Simulation summary

- Sc7InN8 in P4/mmm: PBE0 computed band gap 1.75 eV
- CN in Pnnm, +1% biaxial (010) strain at constant perpendicular cell length: LDA computed band gap 3.71 eV
- Li6AsBi in P-6m2: HSE computed band gap 0.75 eV
- ordered Ga0.5Al0.5As0.5Sb0.5 in Pmm2, biaxially strained by -1.6% in the (001) plane: HSE computed band gap 0.81 eV
- WTi2Si2 in P4/mbm: HSE computed band gap 0.00 eV
- Gd2S3-type scandium(III) oxide: evGW0@r2SCAN computed band gap 4.48 eV [lab value: Sc2O3 (Ia-3): band gap = 5.7 eV]
- ordered Mg0.2Cd0.8O in I4/m, biaxially strained by +2% in the (100) plane: TM computed band gap 0.00 eV
- ordered Ga0.5Al0.5N in P3m1: GLLB-SC computed band gap 4.57 eV
- Ag10PtAu in Fmmm, +1.5% biaxial strain in the (100) plane: r²SCAN computed band gap 0.00 eV
- AsP in P-3m1: r2SCAN+D3(BJ) computed band gap 0.00 eV [lab value: AsP (alloy, Cmce): band gap = 0.23 eV (FTIR absorption)]
- ZnCa4O5 in I4, shear strain of +3.6% between the [001] and [110] directions: HSE computed band gap 4.84 eV
- ZrSnSSe3 in Cm: optB86b-vdW computed band gap 0.54 eV